Formula	Symmetry	System	experimental value	Theory	Remark	Result
ZrO$_2$ in the polar orthorhombic phase (space group Pca2_1, No. 29) with uncompensated V_O on 1.56% of O sites	-	(111) film, ε$_{biaxial}$ = 0%, Zr$_{32}$O$_{63}$ per cell	-	r²SCAN	not checked against measurements	lattice constant a 5.281 Å; unit-cell parameter b 5.074 Å; unit-cell parameter c 5.090 Å
La-doped polar orthorhombic HfO$_2$ (Pca2₁) with La on 12.5% of cation sites and charge-compensating vacancies on 3.12% of O sites	-	(001) film, 0% epitaxial strain, one Hf$_{28}$La$_4$O$_{62}$ SQS supercell	-	LDA	not checked against measurements	lattice constant a 5.211 Å; unit-cell parameter b 5.049 Å; unit-cell parameter c 5.098 Å
GaN (wurtzite), Zn content 16.7% and Si content 16.7% of cation sites	-	(0001) film, -2% epitaxial strain, one Ga$_{32}$Zn$_8$Si$_8$N$_{48}$ SQS supercell	-	r²SCAN	not checked against measurements	lattice constant a 3.092 Å; unit-cell parameter c 5.190 Å
yttrium-doped wurtzite GaN (8.33% of cation sites)	-	0 GPa, Ga$_{44}$Y$_4$N$_{48}$ quasirandom supercell, single configuration	-	HSE	not checked against measurements	lattice constant a 3.239 Å; unit-cell parameter c 5.214 Å
a (111) superlattice of perovskite SrTiO3 and SrSnO3	-	2 and 2 cation planes in turn, stress-free, space group Pc, pseudocubic axes a ≤ b ≤ c	-	r2SCAN+rVV10	not checked against measurements	a 3.957 Å; b lattice parameter 3.972 Å; c-axis length 3.972 Å; V$_f$.u. 62.44 Å³; average cation–anion–cation bond angle between linked octahedra 164.5 degrees; largest absolute difference between a cell angle and 90° 0.3 degrees
polar Pca2₁ HfO$_2$ with cation-site Sc and anion-site H fractions of 3.12% and 1.56% respectively	-	0 GPa, Hf$_{31}$ScO$_{63}$H quasirandom supercell, single configuration	-	r²SCAN	not checked against measurements	lattice constant a 5.242 Å; unit-cell parameter b 5.028 Å; unit-cell parameter c 5.061 Å
rs-AlN with 12.5 cation% B and 12.5 cation% Y	-	0 GPa, Al$_{36}$B$_6$Y$_6$N$_{48}$ quasirandom supercell, single configuration	-	GGA-PBEsol	not checked against measurements	lattice constant a 4.212 Å
LuRh3B2	P6/mmm	-	-	GGA-PBEsol	-	a 5.3241 Å; c-axis length 3.0968 Å
Ca$_3$Zr$_2$O$_7$ member of the Ruddlesden-Popper homologous series	-	(001) film at 0% biaxial strain, space group Cmc21, the ideal Ruddlesden-Popper cell's axes a ≤ b	-	r2SCAN+rVV10	not checked against measurements	a 4.031 Å; b lattice parameter 4.031 Å; c-axis length 19.757 Å; V$_f$.u. 160.50 Å³; average cation–anion–cation bond angle between linked octahedra 146.1 degrees
Heusler ScPd$_2$In	Fm$\bar{3}$m, cubic	-	-	r²SCAN	the lattice has imaginary phonons at 295 K in one or more functionals	a 6.532 Å
Pca2₁ HfO$_2$ with Gd on 6.25% and Nb on 6.25% of the cation sites	-	0 GPa, Hf$_{28}$Gd$_2$Nb$_2$O$_{64}$ quasirandom supercell, single configuration	-	LDA	not checked against measurements	lattice constant a 5.193 Å; unit-cell parameter b 4.996 Å; unit-cell parameter c 5.014 Å
Pca2₁ Hf$_{0.5}$Zr$_{0.5}$O$_2$ with 12.5% Ce on the cation sites	-	(001) film, 0% epitaxial strain, one Hf$_{14}$Zr$_{14}$Ce$_4$O$_{64}$ SQS supercell	-	GGA-PBEsol	not checked against measurements	lattice constant a 5.277 Å; unit-cell parameter b 5.087 Å; unit-cell parameter c 5.116 Å
A15 Nb$_3$Sb	-	-	a = 5.264 Å (β-W)	r²SCAN	-	a 5.281 Å
anatase TiO2 with 1 Te for Ti in 8 formula units	-	stress-free, space group Cm, the ideal anatase cell's axes a ≤ b	-	r2SCAN+rVV10	not checked against measurements	a 3.813 Å; b lattice parameter 3.834 Å; c-axis length 9.768 Å; V$_f$.u. 35.67 Å³; largest absolute difference between a cell angle and 90° 2.4 degrees
lutetium-doped wurtzite AlN (41.7% of cation sites)	-	0 GPa, Al$_{28}$Lu$_{20}$N$_{48}$ quasirandom supercell, single configuration	-	r²SCAN	not checked against measurements	lattice constant a 3.371 Å; unit-cell parameter c 5.157 Å
Pca2₁ Hf$_{0.5}$Zr$_{0.5}$O$_2$ with Ca on 6.25% and W on 6.25% of the cation sites	-	0 GPa, Hf$_{14}$Zr$_{14}$Ca$_2$W$_2$O$_{64}$ quasirandom supercell, single configuration	-	GGA-PBEsol	not checked against measurements	lattice constant a 5.244 Å; unit-cell parameter b 5.043 Å; unit-cell parameter c 5.068 Å
gallium-doped wurtzite AlN (83.3% of cation sites)	-	0 GPa, Ga$_{40}$Al$_8$N$_{48}$ quasirandom supercell, single configuration	-	HSE	not checked against measurements	lattice constant a 3.170 Å; unit-cell parameter c 5.147 Å
zinc-blende-type AlN alloyed with Li and V at cation fractions of 4.17% and 4.17%, respectively	-	0 GPa, Al$_{44}$Li$_2$V$_2$N$_{48}$ quasirandom supercell, single configuration	-	r2SCAN+rVV10	not checked against measurements	lattice constant a 4.376 Å
Lu-doped zinc-blende Al$_{0.75}$Sc$_{0.25}$N (8.33% of cations replaced)	-	0 GPa, Al$_{32}$Sc$_{12}$Lu$_4$N$_{48}$ quasirandom supercell, single configuration	-	r2SCAN+rVV10	not checked against measurements	lattice constant a 4.549 Å
GaN (wurtzite), Li content 16.7% and Nb content 16.7% of cation sites	-	0 GPa, Ga$_{32}$Li$_8$Nb$_8$N$_{48}$ quasirandom supercell, single configuration	-	GGA-PBEsol	not checked against measurements	lattice constant a 3.259 Å; unit-cell parameter c 5.132 Å
GaN (wurtzite), Zn content 16.7% and Sn content 16.7% of cation sites	-	0 GPa, Ga$_{32}$Zn$_8$Sn$_8$N$_{48}$ quasirandom supercell, single configuration	-	HSE	not checked against measurements	lattice constant a 3.251 Å; unit-cell parameter c 5.273 Å
indium-doped wurtzite AlN (16.7% of cation sites)	-	(0001) film, +3% epitaxial strain, one Al$_{40}$In$_8$N$_{48}$ SQS supercell	-	r2SCAN+rVV10	not checked against measurements	lattice constant a 3.267 Å; unit-cell parameter c 5.005 Å
GaN (wurtzite), Zn content 16.7% and Si content 16.7% of cation sites	-	0 GPa, Ga$_{32}$Zn$_8$Si$_8$N$_{48}$ quasirandom supercell, single configuration	-	LDA	not checked against measurements	lattice constant a 3.124 Å; unit-cell parameter c 5.094 Å
Pca2₁ Hf$_{0.5}$Zr$_{0.5}$O$_2$ with 12.5% Ti on the cation sites	-	(111) film, 0% epitaxial strain, one Hf$_{14}$Zr$_{14}$Ti$_4$O$_{64}$ SQS supercell	-	LDA	not checked against measurements	lattice constant a 5.174 Å; unit-cell parameter b 4.950 Å; unit-cell parameter c 4.983 Å
LiIr intermetallic	P$\bar{6}$m2, hexagonal	-	a = 2.649, c = 4.397 Å (diffraction)	RPBE	-	a 2.680 Å; c-axis length 4.441 Å
Ga-doped polar orthorhombic HfO$_2$ (Pca2₁) with Ga on 18.8% of cation sites and charge-compensating vacancies on 4.69% of O sites	-	0 GPa, Hf$_{26}$Ga$_6$O$_{61}$ quasirandom supercell, single configuration	-	HSE	not checked against measurements	lattice constant a 5.229 Å; unit-cell parameter b 5.005 Å; unit-cell parameter c 5.060 Å
polar orthorhombic (Pca21) ZrO2 with La on 6.25% of the cation sites and Ta on 6.25% of the cation sites	-	stress-free, one quasi-random Zr28La2Ta2O64 cell	-	GGA-PBEsol	not checked against measurements	lattice constant a 5.276 Å; unit-cell parameter b 5.086 Å; unit-cell parameter c 5.103 Å
Ba-doped polar orthorhombic HfO$_2$ (Pca2₁) with Ba on 3.12% of cation sites and charge-compensating vacancies on 1.56% of O sites	-	(111) film, +1% epitaxial strain, one Hf$_{31}$BaO$_{63}$ SQS supercell	-	GGA-PBEsol	not checked against measurements	lattice constant a 5.272 Å; unit-cell parameter b 5.042 Å; unit-cell parameter c 5.082 Å
oxygen-deficient Al-doped rutile TiO$_2$ (2 Ti-site Al and 1 O vacancy in 8 f.u.)	-	lowest arrangement found, (100) film at 0% biaxial strain, space group Cm, the ideal rutile cell's axes	-	LDA	not checked against measurements	a 4.504 Å; b lattice parameter 4.504 Å; c-axis length 2.927 Å; V$_f$.u. 29.68 Å³; largest absolute difference between a cell angle and 90° 1.7 degrees
polar orthorhombic (Pca21) ZrO2 with Yb on 6.25% of the cation sites and compensating vacancies on 1.56% of the O sites	-	stress-free, one quasi-random Zr30Yb2O63 cell	-	HSE	not checked against measurements	lattice constant a 5.275 Å; unit-cell parameter b 5.070 Å; unit-cell parameter c 5.108 Å
yttrium-doped Ga$_{0.75}$Sc$_{0.25}$N, rocksalt phase, doping level 8.33% of cation sites	-	0 GPa, Ga$_{32}$Sc$_{12}$Y$_4$N$_{48}$ quasirandom supercell, single configuration	-	GGA-PBEsol	not checked against measurements	lattice constant a 4.361 Å
scandium-doped wurtzite GaN (50% of cation sites)	-	(0001) film, 0% epitaxial strain, one Ga$_{24}$Sc$_{24}$N$_{48}$ SQS supercell	-	r²SCAN	not checked against measurements	lattice constant a 3.383 Å; unit-cell parameter c 5.137 Å